[PBEsol] Mo3NbTa2 [P4/mmm]: mean atomic volume = 16.3 Å³/atom
[MACE-MPA-0 (machine-learned potential)] MgCu5S3Te3 [P3m1]: mean atomic volume = 22.3 Å³/atom
[HSE06] HfSrO3 [P6_3mc], at 15 gigapascals: mean atomic volume = 13.7 Å³/atom
[PBEsol] MgMnFe2N [P4/mmm]: mean atomic volume = 10.7 Å³/atom
[MACE-MPA-0+D3(BJ) (machine-learned potential)] Bi2La2O4I3Br [I4mm]: mean atomic volume = 23.9 Å³/atom
[PBEsol] Al4CuCo3 [P4/mmm], ε_[100] = -1.2%, uniaxial: mean atomic volume = 11.6 Å³/atom
[MACE-MPA-0 (machine-learned potential)] Mg3BN3 [P4/mmm], under biaxial strain of -2% in the (001) plane: mean atomic volume = 10.6 Å³/atom [expt.: unstrained Mg3BN3 (P63/mmc): volume 12.46 Å³/atom (diffraction)]
[rev-vdW-DF2] Nb2CSe2 [R-3m], under biaxial strain of -1% in the (0001) plane: mean atomic volume = 17.1 Å³/atom
[PBE] Co6Fe3WV2 [R3m]: mean atomic volume = 11.4 Å³/atom
[HSE06] RhAuGeS4 [Imma]: mean atomic volume = 18.4 Å³/atom
[SOGGA] SnZnPb2Te4 [P4/mmm], at 1 gigapascals: mean atomic volume = 29.3 Å³/atom
[HSE06] NiRh2Ru7 [P3m1], under biaxial strain of -1.5% in the (0001) plane: mean atomic volume = 12.8 Å³/atom